Calculated properties

Compound & Symmetry & System & observed & Method & Remark & Result \\
\hline
Ta3Sn & Pm-3n & W substituting for Sn, 1 in 8 & - & DFT-r2SCAN & - & lattice constant a 5.283 Å; mean distance from the doped site to its 12 nearest neighbours 2.901 Å; change in volume per atom -0.624 % \\
monoclinic Ti$_{3}$SnO$_{8}$ & P2, #3 & $\mathrm{N_{O}}$ (site 2 of 4), 1 in 32 & - & SevenNet-0 (machine-learned potential) & - & substitution energy 4.15 eV \\
orthorhombic InTaO$_{4}$ & Cmmm, #65 & - & InTaO4 (P2/c): volume = 11.98 Å³/atom (diffraction) & DFT-PBEsol & - & volume 12.3 Å³/atom \\
trigonal TiNb$_{2}$Ru$_{3}$(10$\bar{1}$0) slab & P$\bar{3}$m1, #164 & 7.6 Å film & - & HISS & doubtful: it includes the strain energy of another functional's geometry & surface energy 2.72 J/m2 \\